Computed values

Formula  Symmetry  Case  Method  Ionization energy [eV]  lab value
α-tin(II) selenide  -  nanosheet, layer number N = 1  r2SCAN+rVV10  4.6  SnSe (orthorhombic (GeS-type, Pnma)): ionisation energy = 4.92 eV ((100) face, XPS secondary cut-off)
tetragonal GeSi2  I4_1/amd, no. 141  (110) slab, d_slab = 9.6 Å, hydrogen termination  HSE06 hybrid DFT  5.3  -
orthorhombic BaSbO2Cl  Cmcm, no. 63  (100) slab, film thickness 5.8 Å  sX-LDA  6.8  -
indium bismuth sulfide (InBiS)  -  point defect Se_S in a sheet, substituted fraction x = 1/12  PBEsol+D3(BJ)  4.8  -
BiF2Cl  -  (001) film, about 14 Å thick (on the ordered crystal's own axes)  DFT (PBEsol)  7.9  -
ordered In0.25Ga0.75Se0.75S0.25  -  nanosheet  rVV10  6.0  -
rhombohedral GaGeSe  R-3m, no. 166  nanosheet, layer number N = 1  SCAN+rVV10  5.1  -
PtTeCl2  -  nanosheet  DFT (PBEsol)  6.9  -
rhombohedral ordered Cd0.6Hg0.2Zn0.2S  R3m, no. 160  (11-20) slab, film thickness 6.1 Å  DFT (PBEsol)  5.8  -
CaO2  Pna21  (010) surface, 5.4 Å film  DFT (PBEsol)  3.2  -
orthorhombic calcium tin sulfide (Ca2SnS4)  Pbam, no. 55  (100) slab, film thickness 14.1 Å  HSE06 hybrid DFT  6.0  -
monoclinic ordered CdS0.4Se0.6  C2, no. 5  (100) slab, film thickness 4.7 Å  r2SCAN+rVV10  6.2  -